In experiments on H3PO4 (P212121) at ambient pressure, the volume is 9.02 Å³/atom (295 K, diffraction). We ran HSE06+D3 on H3PO4 (Cm) (at 2 GPa) and found that its average volume per atom is 8.6 Å^3/atom. We ran MACE-MPA-0 (machine-learned potential) on orthorhombic MnPt<sub>4</sub>Li<sub>3</sub> (Pmmm) and found that its Hill shear modulus is 47.61 GPa, its E<sub>VRH</sub> is 124.1 GPa, its VRH Poisson's ratio is 0.303, its polycrystalline longitudinal elastic wave velocity v<sub>l</sub> is 3.632 km/s, its transverse elastic wave velocity in the polycrystal is 1.931 km/s and its Θ<sub>D</sub> (elastic) is 267.1 K. We ran DFT (r2SCAN) on tetragonal CsRbMg<sub>2</sub>Bi<sub>2</sub> (P4mm) and found that its average volume per atom is 37.5 Å^3/atom. We ran DFT (PBEsol) on TiCo3B2 (P6/mmm) and found that its average volume per atom is 9.5 Å^3/atom. When MgHg4S3Se2 (R3m) is calculated with MACE-MPA-0 (machine-learned potential), the lowest zone-center optical phonon frequency (negative if imaginary) is 18.08 1/cm. When trigonal Sn<sub>2</sub>NiF<sub>6</sub> (P-3) (AFM, alternating (10-10) planes) is calculated with r2SCAN+rVV10, the ρ is 5.480 g/cc and the average nearest-neighbor distance is 2.079 angstrom. When cubic TiRuAl<sub>2</sub> (F-43m) (+2.25% (111) biaxial strain) is calculated with hybrid DFT (HSE06), the average volume per atom is 14.6 Å^3/atom. We ran rev-vdW-DF2 on HfSnO4 (P-3m1) and found that its calculated smallest direct gap is 2.019 eV. As measured, Au5Sn (ζ′, hcp, R32) has a formation enthalpy of -34.8 kJ/mol. We ran DFT (r2SCAN) on monoclinic Au<sub>5</sub>Sn (P2/m) and found that its formation energy per atom is 0.01 eV atom⁻¹. When monoclinic MgBeCd<sub>4</sub>S<sub>6</sub> (Cm) is calculated with hybrid DFT (HSE06), the ρ is 4.115 g/cc, the average nearest-neighbor distance is 2.339 angstrom, the lattice parameter a is 6.947 angstrom, the b-axis lattice constant is 12.03 angstrom, the length of lattice vector c is 6.524 angstrom and the cell angle beta (conventional cell) is 90.06 degrees. We ran DFT (r2SCAN) on rhombohedral MgPb<sub>2</sub>Sn<sub>2</sub>Te<sub>5</sub> (R3m) and found that its ρ is 6.775 g/cc, its average nearest-neighbor distance is 3.146 angstrom, its lattice parameter a is 4.494 angstrom, its length of lattice vector c is 55.25 angstrom and its average Te-site bond length (6 nearest neighbors) is 3.184 angstrom. Experiment gives unstrained CaF2 (Fm-3m) a band gap of 11.6 eV. We ran HSE03 on cubic CaF<sub>2</sub> (Fm-3m) (-3% (110) biaxial strain) and found that its calculated band gap E<sub>g</sub> is 9.17 eV. When trigonal VWSi<sub>2</sub>C<sub>4</sub> (P3m1) is calculated with PET-OMAD-S (machine-learned potential), the formation energy per atom is 0.09 eV atom⁻¹. We ran DFT (r2SCAN) on tetragonal YUO<sub>4</sub> (P4/mmm) (+1.6% (001) biaxial strain) and found that its maximum spin magnetic moment on a single atom is 0.977 μ_B, its elastic strain energy is 9.742 meV per atom and its direction-averaged in-plane stress σ<sub>ip</sub> (positive for tension) is 7.545 GPa. We ran PBEsol+DMFT on rhombohedral Co<sub>2</sub>Cu<sub>4</sub>Al (R3m) and found that its maximum dynamically screened moment of a d shell in the paramagnetic state is 0.927 μ_B, its maximum instantaneous local moment of a d shell is 1.646 μ_B and its quasiparticle mass renormalisation is 2.021. We ran MACE-MPA-0 (machine-learned potential) on trigonal Sn<sub>3</sub>Ge<sub>2</sub>Si (P3m1) (-0.75% (0001) biaxial strain) and found that its average volume per atom is 28.4 Å^3/atom. When tetragonal CrO (P4<sub>2</sub>/mmc) is calculated with MS0 (remark: not the ground state), the average volume per atom is 11.7 Å^3/atom. We ran DFT (PBEsol) on cubic KRuO<sub>3</sub> (Pm-3m) and found that its electronic DOS in a window of about ±0.4 eV centered on the Fermi energy is 0.743 states/eV per atom. When tetragonal UNiP<sub>2</sub> (P4/nmm) is calculated with DFT (PBEsol) (remark: without LO-TO splitting), the highest Γ-point phonon frequency is 355 1/cm. In experiments on NdSF (P4/nmm), a = 3.9 Å (PbFCl type, X-ray powder diffraction) and the density is 6.23 g/cm³ (tetragonal PbFCl type, X-ray density). When PbFCl-type NdSF is calculated with DFT (PBEsol), the lattice parameter a is 3.890 angstrom, the length of lattice vector c is 6.799 angstrom, the ρ is 6.303 g/cc and the average nearest-neighbor distance is 2.609 angstrom. When trigonal Mn<sub>3</sub>Co<sub>4</sub>Sn<sub>2</sub> (P-3m1) is calculated with PBEsol+DMFT, the maximum dynamically screened moment of a d shell in the paramagnetic state is 3.478 μ_B and the maximum instantaneous local moment of a d shell is 3.641 μ_B. We ran r2SCAN+rVV10 on tetragonal Ta<sub>3</sub>Al (P4/mmm) (remark: doubtful) and found that its average v<sub>F</sub> is 3.719 10⁵ m/s. When rhombohedral Zr<sub>6</sub>CAs (R-3) is calculated with DFT (r2SCAN), the calculated band gap E<sub>g</sub> is 0.00 eV. When CsCuF3 (P4/mbm) is calculated with DFT-LDA (remark: doubtful: it includes the strain energy of another functional's geometry), the formation energy per atom is -2.32 eV atom⁻¹. We ran DFT (PBEsol) on rhombohedral Be<sub>2</sub>Zn<sub>3</sub>S<sub>3</sub>Te<sub>2</sub> (R3m) (shear strain of +5.4% between the [0001] and [1-100] directions) and found that its calculated band gap E<sub>g</sub> is 0.58 eV. When orthorhombic HfTi<sub>3</sub>C<sub>2</sub>N<sub>2</sub> (Pmmm) is calculated with DFT (r2SCAN), the electronic DOS in a window of about ±0.2 eV centered on the Fermi energy is 0.275 states/eV per atom. When tetragonal Ta<sub>4</sub>Pd (I4/m) is calculated with hybrid DFT (HSE06), the average volume per atom is 17.5 Å^3/atom. We ran EAM (force field) on ZrPtNi3Pd (Cm) (Cm order with 33% unlike pairs) and found that its energy relative to the R3m ordering is -10.84 meV per atom. We ran DFT (r2SCAN) on tetragonal Ti<sub>2</sub>FeIr<sub>2</sub>PdTl<sub>2</sub> (P-4m2) and found that its lowest zone-center optical phonon frequency (negative if imaginary) is 71.98 1/cm. When monoclinic Y<sub>2</sub>Ni<sub>2</sub>CGe<sub>2</sub> (C2/m) is calculated with DFT (PBEsol), the formation energy per atom is -0.66 eV atom⁻¹. We ran r2SCAN+rVV10 on monoclinic NiN<sub>4</sub>H<sub>6</sub>O<sub>4</sub> (C2/m) (P = 2 GPa) and found that its strong-absorption onset (α = 10 μm⁻¹) is 2.615 eV, its optical reflectivity at a wavelength of 589 nm is 14.71 %, its real refractive index (589 nm) is 2.235, its k (589 nm) is 0.128, its real refractive index (193 nm) is 0.614 and its k (193 nm) is 0.920. When monoclinic TiWNiAl<sub>5</sub> (P2) (+1.5% uniaxial deformation along [010]) is calculated with DFT (PBEsol), the electronic DOS in a window of about ±0.2 eV centered on the Fermi energy is 0.617 states/eV per atom, the elastic strain energy is 2.729 meV per atom and the uniaxial stress (tension positive) is 4.092 GPa.